Computed values

BiY2O2 (I4/mmm) | r²SCAN | volume: 20.2 Å³/atom
InSiS3 (P-31m), +1% isotropic strain within the (0001) plane | vdW-DF3-opt2 | volume: 22.0 Å³/atom
MgCaSrTeO6 (Cm) | HSE06 | volume: 12.1 Å³/atom
HgPb2I4 (C2/m) | rev-vdW-DF2 | volume: 49.3 Å³/atom
calcium hexafluorotitanate (CaTiF6) (Fm-3m), uniaxial [110] strain of +2% | PBEsol | volume: 17.5 Å³/atom; vs lab value: unstrained CaTiF6 (R-3m): volume 16.99 Å³/atom (diffraction)
Mn7S3Te4 (Imm2) | r²SCAN (remark: not the ground state) | volume: 27.7 Å³/atom
AlGaHf (P4/nmm) | MACE-MPA-0 (machine-learned potential) | volume: 17.4 Å³/atom
ZnAu2GeS4 (I-4) | OFR2 | volume: 20.8 Å³/atom
ZnGa4As4S (R3m) | LDA | volume: 21.6 Å³/atom
3R-zinc indium sulfide | rVV10 | volume: 23.8 Å³/atom; vs lab value: volume 22.65 Å³/atom (diffraction)
Al2Ta (Cmmm) | LAK | volume: 16.2 Å³/atom
Ni2Ti (Fd-3m), uniaxial [001] strain of +1.6% | r²SCAN | volume: 12.3 Å³/atom
V2TiTa2N5 (P3m1) | HSE06 | volume: 9.6 Å³/atom
Sc3LuS4F4 (I4mm) | SevenNet-0+D3(BJ) (machine-learned potential) | volume: 14.1 Å³/atom
AlCuAgIr (F-43m) | PBEsol | volume: 13.8 Å³/atom
PNO2F6 (C2/m), pressurized to 3 GPa | SevenNet-l3i5+D3(BJ) (machine-learned potential) | volume: 11.0 Å³/atom
GaAgPdBa (R3m) | r²SCAN | volume: 25.1 Å³/atom
PtLi2O2 (Immm) | r2SCAN+rVV10 | volume: 10.3 Å³/atom
GaIr2YCa (Imm2) | PBEsol | volume: 19.7 Å³/atom
SnGeSi3 (R3m) | PET-OMat-S (machine-learned potential) | volume: 23.9 Å³/atom
Hf4SiC2S (P-6m2) | AM05 | volume: 14.8 Å³/atom
SnZnRhIr (F-43m) | r2SCAN+rVV10+SOC | volume: 15.0 Å³/atom
RuCoYP2 (F222) | PET-OMat-S (machine-learned potential) | volume: 14.7 Å³/atom
Au2MgF8 (C2/m), -1.5% isotropic strain within the (001) plane | HSE06+D3(BJ) | volume: 13.6 Å³/atom; vs lab value: unstrained Au2MgF8 (P21/c): volume 14.02 Å³/atom (diffraction)
CrB-type YGe (Cmcm) | MS-PBEl | volume: 22.8 Å³/atom
α-quartz SiO2 (P3221), at 8 GPa | PET-OMat-S (machine-learned potential) | volume: 11.4 Å³/atom; vs lab value: SiO2 (P3221) at ambient pressure: volume 12.57 Å³/atom (diffraction)
Pt4VTa3 (I4/mmm) | r2SCAN+SOC | volume: 15.6 Å³/atom
SnSeTe (P63mc) | LDA | volume: 27.4 Å³/atom
K3NaN4Cl2 (Cm) | r²SCAN | volume: 21.7 Å³/atom
TlRbCs2Cl4 (I4/mmm), uniaxial [001] strain of +2% | r²SCAN | volume: 39.6 Å³/atom
SnAu2Mn2Mg (Imm2) | N12 (remark: not the ground state; doubtful: it relaxed to a cell whose proportions differ from the given one's by over 8%) | volume: 17.7 Å³/atom
CdSnSeTe (Pmn21) | r2SCAN+rVV10 | volume: 27.2 Å³/atom